{"formula": "hexagonal Ni₂In", "case": "under an applied pressure of 6 GPa", "xc": "r²SCAN", "volume [Å³/atom]": 13, "lab value": "Ni2In (P63/mmc) at ambient pressure: volume = 13.56 Å³/atom (diffraction)"}
{"formula": "YSc₄AlN₆", "sg": "Cm, no. 8", "xc": "GGA-PBEsol", "volume [Å³/atom]": 11}
{"formula": "BaSr₂Ti₃O₉", "sg": "P3̄m1, no. 164", "case": "under biaxial strain of +2.25% in the (0001) plane, other dimensions fixed", "xc": "GGA-PBEsol", "remark": "doubtful: the result may have an error that comes from the set-up or the analysis", "direction-averaged hole mass m_h (harmonic mean) [m₀]": 1.215}
{"formula": "In₃AlSb₂As₂", "sg": "C2, no. 5", "case": "(100)-plane biaxial strain: +1.6%", "xc": "HSE", "theoretical bandgap [eV]": 0.4}
{"formula": "Hf₅CrN₆", "sg": "P4/mmm, no. 123", "xc": "MACE-MPA-0 (machine-learned potential)", "G_VRH [GPa]": 112.1, "Hill Young's modulus E_H [GPa]": 295.2, "elastic constant C11 [GPa]": 419.7, "elastic constant C12 [GPa]": 210.4, "elastic constant C13 [GPa]": 166.9, "elastic constant C33 [GPa]": 498.8}
{"formula": "YSc4N5", "sg": "Immm", "xc": "PET-MAD-S 1.6 (machine-learned potential)", "bulk elastic modulus [GPa]": 181}
{"formula": "Ba2ZrPbO6", "sg": "P4/mmm", "case": "at 2.5 GPa", "xc": "HSE", "theoretical direct gap E_g,dir [eV]": 2.284}
{"formula": "DyPtBi", "sg": "F-43m", "xc": "r²SCAN", "volume [Å³/atom]": 25}
{"formula": "gray selenium (Se)", "case": "-2.25% strain along [112̄0], no Poisson relaxation", "xc": "PBE+D3(BJ)", "direction-averaged hole mass m_h (harmonic mean) [m₀]": 0.217, "ΔE vs. the undeformed cell [meV atom⁻¹]": 1.695, "uniaxial stress σ (positive in tension) [GPa]": -0.955, "lab value": "unstrained Se (trigonal, P3121): hole mass = 1.4 m_e (density-of-states)"}
{"formula": "RhCuAl₂", "sg": "P4/mmm, no. 123", "case": "(001)-plane biaxial strain: -2%", "xc": "WC", "near-Fermi-level density of states (DOS, window half-width ≈ 0.2 eV) [states/eV per atom]": 0.284, "mean magnitude of the group velocity on the Fermi surface [10⁵ m/s]": 7.455}
{"formula": "ScInO₃", "sg": "R3c, no. 161", "case": "(101̄0)-plane biaxial strain: +0.5%", "xc": "RPBE", "ΔE vs. the undeformed cell [meV atom⁻¹]": 0.470, "mean in-plane stress (negative in compression) [GPa]": 1.140}
{"formula": "Fe₃TeO₆", "sg": "R3, no. 146", "case": "+0.75% axial strain in the [0001] direction", "xc": "GGA-PBE", "cell parameter a [Å]": 5.279, "lattice constant c [Å]": 14.14, "theoretical density [g cm⁻³]": 5.711, "mean distance to the closest neighbouring atom [Å]": 2.009, "minimum first-shell distance around Fe [Å]": 1.963, "distance from iron to the furthest atom in its first coordination sphere [Å]": 2.158}
{"formula": "BaCdBiF", "sg": "P4/nmm", "case": "+2% uniaxial strain along [001], other dimensions held", "xc": "PET-MAD-S 1.6 (machine-learned potential)", "ΔE vs. the undeformed cell [meV atom⁻¹]": 1.326, "uniaxial stress σ (positive in tension) [GPa]": 0.791}
{"formula": "SiGe", "sg": "P3m1", "xc": "GGA-PBEsol", "elastic constant C33 [GPa]": 187.1, "elastic constant C44 [GPa]": 42.88}
{"formula": "Tl3VSe4", "sg": "I-43m", "xc": "r²SCAN+rVV10", "volume [Å³/atom]": 29}
{"formula": "MgZn₇O₈", "sg": "C2/m, no. 12", "case": "(001)-plane biaxial strain: +1%", "xc": "GGA-PBEsol", "distance from magnesium to the furthest atom in its first coordination sphere [Å]": 2.128, "lattice strain perpendicular to the (001) planes [%]": -0.977}
{"formula": "SnPbS₂", "sg": "R3̄m, no. 166", "xc": "MACE-MPA-0 (machine-learned potential)", "volume [Å³/atom]": 26}
{"formula": "Zr₂Ti₃N₅", "sg": "C2/m, no. 12", "case": "under an applied pressure of 1.5 GPa", "xc": "MACE-MPA-0 (machine-learned potential)", "volume [Å³/atom]": 11}
{"formula": "Mo₂Te₃S", "case": "sheet", "xc": "r²SCAN+SOC", "remark": "doubtful", "ionization potential (IP) [eV]": 4.8}
{"formula": "Si₃GeSn₂", "sg": "Imm2, no. 44", "case": "(001)-plane biaxial strain: +2%", "xc": "GGA-PBE", "ΔE vs. the undeformed cell [meV atom⁻¹]": 6.270, "mean in-plane stress (negative in compression) [GPa]": 1.991}
{"formula": "CuAu-ordered Ga₂AsP", "case": "(001)-plane biaxial strain: +1%", "xc": "rSCAN", "volume [Å³/atom]": 22}
{"formula": "NiCu₂", "sg": "Fm3̄m, no. 225", "xc": "PET-OMat-S (machine-learned potential)", "remark": "without LO-TO splitting", "highest-frequency Γ mode without LO–TO splitting [cm-1]": 264}
{"formula": "TiSi", "sg": "Cmmm", "case": "-1% biaxial strain in the (001) plane", "xc": "DFT-LDA", "volume [Å³/atom]": 14}
{"formula": "Nb₂CO", "sg": "P3m1, no. 156", "case": "constrained to the Nb₂CN lattice", "xc": "GGA-PBE", "mean distance to the closest neighbouring atom [Å]": 1.989, "average O-site bond length (4 nearest neighbors) [Å]": 2.169}
{"formula": "W₂SSe₃", "sg": "P3m1, no. 156", "case": "-1.5% strain along [11̄00], no Poisson relaxation", "xc": "GFN1-xTB (tight binding)", "remark": "doubtful", "direction-averaged hole mass m_h (harmonic mean) [m₀]": 0.802}
{"formula": "GaInB₂N₄", "sg": "P4/mmm, no. 123", "xc": "GGA-PBEsol", "volume [Å³/atom]": 9}
{"formula": "V₂GeO₂", "case": "sheet", "xc": "optB88-vdW", "remark": "doubtful", "workfunction [eV]": 5.4}
{"formula": "IrCo2Ni", "sg": "Pmmm", "case": "+1.2% shear strain between [010] and [001]", "xc": "GGA-PBE", "remark": "not the ground state", "near-Fermi-level density of states (DOS, window half-width ≈ 0.2 eV) [states/eV per atom]": 1.560, "mean magnitude of the group velocity on the Fermi surface [10⁵ m/s]": 2.362, "spin polarisation of the electronic states near the Fermi level [%]": -27.20, "maximum local spin moment [μ_B]": 1.550, "ΔE vs. the undeformed cell [meV atom⁻¹]": 0.807, "σ_shear [GPa]": 1.800}
{"formula": "HfMoN₂", "sg": "P3̄m1, no. 164", "xc": "GGA-PBE", "ΔE_f [eV atom⁻¹]": -0.8}
{"formula": "4H-silicon carbide", "sg": "P6₃mc, no. 186", "case": "(0001)-plane biaxial strain: +1.6%", "xc": "Tersoff (force field)", "ΔE vs. the undeformed cell [meV atom⁻¹]": 9.476, "mean in-plane stress (negative in compression) [GPa]": 9.121}
{"formula": "MoSeTe", "sg": "P6̄m2, no. 187", "xc": "DFT-LDA", "remark": "doubtful", "m_e* [m₀]": 0.47}
{"formula": "Ni₂OTe", "sg": "P3m1, no. 156", "xc": "GGA-PBE", "remark": "doubtful: it includes the strain energy of another functional's geometry", "ΔE_f [eV atom⁻¹]": -0.2}